PtVSe₂Te₂ (Cm, #8), up-up-down spin configuration by DFT-LDA → net moment 0.04 μB per atom
Pt-Ni-Pb compound Pt₂Ni₃Pb₄ (P3m1, #156) by HSE06 hybrid DFT → volume 18.8 Å³ per atom
Ta3WO6 (R3) by r2SCAN meta-GGA → density of states within about 0.2 eV of the Fermi level 0.549 states/eV per atom
CH₄N₂O (Pnma, #62) by r2SCAN+D3(BJ) → volume 7.9 Å³ per atom
lead sulfide (I4/mmm, #139) by r2SCAN+rVV10 → density 7.564 g/cm³, mean distance to the nearest neighbour 2.971 Å, lattice constant a 4.205 Å, lattice constant c 5.942 Å, mean distance from the Pb site to its 3 nearest neighbours 2.972 Å [observed: PbS (galena, Fm-3m): density = 7.59 g/cm³]
PdCoNi4 (Pmmm) by PBEsol+SOC → net moment 0.77 μB per atom
vanadium aluminum carbide (R-3m, #166) by PET-OMat-S (machine-learned potential) → energy of formation -0.48 eV per atom [observed: V2AlC (P63/mmc): formation enthalpy = -188 kJ/mol (give or take 0.037, at 298 K, from a reaction's equilibrium temperature)]
Fe3Co2Ni7 (C2), -1% biaxial strain in the (001) plane by MEAM (force field) → volume 11.1 Å³ per atom
Ir-Cd compound Ir₃Cd₇ (Im-3m, #229) by WC → density of states within about 0.4 eV of the Fermi level 0.508 states/eV per atom
GePbC2 (P3m1) by revTPSS → density of states within about 0.4 eV of the Fermi level 0.122 states/eV per atom
Au₃PdLiC₆N₆ (P312, #149) by DFT (PBEsol) → energy of formation 0.39 eV per atom
Mg-La-Ni compound MgLaNi₄ (F-43m, #216), (001) in-plane biaxial strain of +1.5% by DFT (PBEsol) → density of states within about 0.2 eV of the Fermi level 0.985 states/eV per atom, energy relative to the unstrained cell 2.966 meV/atom, mean in-plane stress, positive in tension 2.259 GPa
Ru₂B₃ (ruthenium boride) (P6₃/mmc, #194), under +1.12% shear between [11-20] and [0001] by r2SCAN meta-GGA → density of states within about 0.2 eV of the Fermi level 0.191 states/eV per atom, energy relative to the unstrained cell 0.747 meV/atom, shear stress 2.280 GPa
Sc-Mn-Cu compound ScMnCu₂ (P4/mmm, #123) by DFT (PBEsol) → bulk modulus 110 GPa
Pt2Zn4GaSi (P-6) by r2SCAN meta-GGA → density 10.15 g/cm³, mean distance to the nearest neighbour 2.510 Å, lattice constant a 7.268 Å, lattice constant c 8.038 Å
LaAsSb (P4/nmm, #129) by DFT (PBEsol) → energy of formation -0.92 eV per atom
Mg₃Y₃AuSi₂ (magnesium yttrium gold silicide) (P-62m, #189) by PET-MAD-S 1.6 (machine-learned potential) → shear modulus (Hill average) 49.72 GPa, Young's modulus (Hill average) 120.4 GPa, elastic constant C11 125.7 GPa, elastic constant C12 27.18 GPa, elastic constant C13 51.16 GPa, elastic constant C33 115.2 GPa
Ti-Fe-In compound TiFe₂In (P4/mmm, #123), up-up-down-down spin configuration by HSE06 hybrid DFT → calculated band gap 0.00 eV
ordered Cd₀.₂₅Hg₀.₇₅Te (Pmn2₁, #31), (001) in-plane biaxial strain of -0.75% by GAM → energy relative to the unstrained cell 1.030 meV/atom, mean in-plane stress, positive in tension -0.427 GPa
NiIr₂Se₄ (nickel iridium selenide) (C2/m, #12) by DFT (PBEsol) → energy of formation -0.20 eV per atom
Cu-Al compound Cu₂Al (I4/mmm, #139) by r2SCAN meta-GGA → elastic constant C13 118.6 GPa, elastic constant C33 213.1 GPa, elastic constant C44 111.5 GPa, Poisson's ratio (Hill average) 0.349
C₂₀H₁₀N₂ (P-1, #2), at a pressure of 4.5 GPa by PBEsol+D3 → hole mass (harmonic mean over directions) 2.115 m_e
PdRu6Sn4 (P3m1), at 6 GPa by vdW-DF2 → net moment 0.21 μB per atom
AlGeP (P3m1, #156) by DFT-LDA → energy of formation -0.35 eV per atom
K2CdPb (Cmcm) by CAM-B3LYP (remark: doubtful) → calculated smallest direct gap 2.270 eV
Pt₃ZnPbSb (platinum zinc lead antimonide) (P1, #1) by vdW-DF2 (remark: doubtful: it includes the strain energy of another functional's geometry) → energy of formation -0.21 eV per atom
C₂₈H₃₂ZnO₉ (C2, #5) by rVV10 (remark: doubtful: the cell isn't fully relaxed) → energy of formation -0.41 eV per atom
VPbO₂ (vanadium lead oxide) (R-3m, #166), up-up-down-down spin configuration by HSE06 hybrid DFT → density of states within about 0.4 eV of the Fermi level 0.270 states/eV per atom, largest spin moment on one atom 1.506 μB
Hf5Ti3Ta6 (Pm) by r2SCAN meta-GGA → volume 19.3 Å³ per atom
Mg₂AgF₅ (magnesium silver fluoride) (Cmcm, #63), (001) in-plane biaxial strain of +1% by r2SCAN meta-GGA → energy relative to the unstrained cell 1.032 meV/atom, mean in-plane stress, positive in tension 1.327 GPa
L12 Rh₃V, under biaxial strain of +2.4% in the (111) plane, other dimensions fixed by M06-SX → calculated band gap 0.00 eV
InGa₆As₇ (indium gallium arsenide) (R3, #146), in the InGa₆P₇ lattice by HSE06 hybrid DFT → calculated band gap 1.87 eV